compound  symmetry  system  experiment  method  remark  result
SrCa5P3At3  Cm  -  -  optPBE-vdW  -  atomic volume 32 Å3/atom
SnPbGe2Te6  P312  +1% biaxial strain in the (0001) plane  -  r²SCAN+rVV10  without LO-TO splitting  highest-frequency Γ mode without LO–TO splitting 272 1/cm
rutile germanium oxide  -  +0.8% uniaxial strain along [110]  unstrained GeO2 (P42/mnm): volume 9.20 Å³/atom (diffraction)  PET-OMAD-S+D3(BJ) (machine-learned potential)  -  atomic volume 9 Å3/atom
L12 Pd3Ag  -  -  -  optB88-vdW  -  density of electronic states g(E) within roughly 0.2 eV on either side of the Fermi level 1.075 states/eV per atom
Y2CuAl3  Cm  -  -  DFT (PBEsol)  -  v_L (polycrystal) 5.847 km/s; speed of sound (shear waves, polycrystal) 3.449 km/s; Debye temperature derived from elastic moduli 420.5 K
SnPb3S3Se  Cm  -  -  PET-OMat-S (machine-learned potential)  -  heat of formation -0.5 eV/atom
MgZn5CdS7  Cm  -  -  r2SCAN meta-GGA  -  atomic volume 21 Å3/atom
Zr2Co2BiSb  P-4m2  1 + 1 superlattice  -  DFT (PBEsol)  -  Debye temperature derived from elastic moduli 359.7 K
RePd2  Cmcm  on the lattice of ReNi2  -  HSE06 hybrid DFT  -  calculated band gap 0.0 eV
ZnSn3  I4/mmm  -  -  DFT (PBEsol)  -  atomic volume 24 Å3/atom
YSBr  Pmmn  -  -  rVV10  -  heat of formation -2.3 eV/atom
CaB2SiO6  R-3  -1% biaxial strain in the (11-20) plane  -  RS-DDH  -  calculated band gap 9.4 eV
Sn4Ge7Si  P3m1  -  -  SOGGA  -  atomic volume 26 Å3/atom
rhombohedral lead zirconium oxide  R3m  -  -  HSE06 hybrid DFT  -  calculated band gap 4.2 eV
Rb2BaThS4  P2/m  -  -  r2SCAN meta-GGA  -  d_avg (S site to first-shell neighbours) 2.841 angstrom
V3ZnC2  P63/mmc  -  -  optB86b-vdW  -  density of electronic states g(E) within roughly 0.4 eV on either side of the Fermi level 0.577 states/eV per atom
GaAl2N2P  P21  -  -  AM05  doubtful: it includes the strain energy of another functional's geometry  heat of formation -0.8 eV/atom
BaPt3Cu2  P6/mmm  -  -  rSCAN  -  density of electronic states g(E) within roughly 0.2 eV on either side of the Fermi level 0.418 states/eV per atom
InAl2P2As  I-4m2  -4.5% biaxial strain in the (110) plane  -  r²SCAN+D4  -  strain energy 37.07 meV/atom; mean in-plane stress (negative in compression) -6.096 GPa
cubic cadmium(II) sulfide  F-43m  -  band gap 2.42 eV (sphalerite, 298 K)  DD-r²SCANH  -  calculated band gap 2.6 eV
Sc2SnAs  R-3m  -  -  r2SCAN meta-GGA  -  atomic volume 23 Å3/atom
Hf4Nb3  I4/mmm  -  -  r2SCAN meta-GGA  -  atomic volume 20 Å3/atom
nickel diarsenate (Ni2As2O7)  C2/m  at 15 GPa  -  HSE06 hybrid DFT  without LO-TO splitting  highest-frequency Γ mode without LO–TO splitting 1134 1/cm
sulfur(IV) oxide (SO2)  Aea2  -  -  r²SCAN+D3(BJ)  -  min. optical phonon freq. at Γ (imag. as negative) 67.17 1/cm
CuPS3  P42/mnm  +1.2% uniaxial strain along [001]  unstrained CuPS3 (P42/mnm): a = 5.256, c = 15.066 Å (X-ray diffraction)  r2SCAN meta-GGA  -  lattice parameter along the a axis 5.285 angstrom; cell length c 15.08 angstrom; theoretical density 3.008 g cm⁻³; mean distance to the closest neighbouring atom 2.096 angstrom; shortest S–X distance (X in the first shell) 2.023 angstrom; longest S bond length in the first coordination shell 2.287 angstrom
LiLa2NbO6  P21/c  +4.5% shear strain between [001] and [010]  -  PET-OMAD-S+D3(BJ) (machine-learned potential)  without LO-TO splitting  highest-frequency Γ mode without LO–TO splitting 681 1/cm
α-elemental boron  R-3m  at 2.5 GPa  B (amorphous): smallest direct gap 2.08 eV (298 K, onset of direct absorption, tentative assignment, 0.37 um film, optical absorption)  DD-RSH-CAM  -  calculated smallest valence-to-conduction band gap at the same k-point 2.456 eV
Ti2NbGeSi5  C2  -  -  DFT-LDA  -  density of electronic states g(E) within roughly 0.2 eV on either side of the Fermi level 0.308 states/eV per atom
MgPbSn2Te4  P2/m  -  -  r²SCAN+SOC  -  atomic volume 32 Å3/atom
Sn4O5  I4/m  -  -  MACE-MPA-0 (machine-learned potential)  -  min. optical phonon freq. at Γ (imag. as negative) -274.6 1/cm
Y2SnS4  C2/m  -  -  r2SCAN meta-GGA  -  calculated smallest valence-to-conduction band gap at the same k-point 1.772 eV
SrAg2Al3  P6/mmm  -  -  r2SCAN meta-GGA  -  density of electronic states g(E) within roughly 0.4 eV on either side of the Fermi level 0.269 states/eV per atom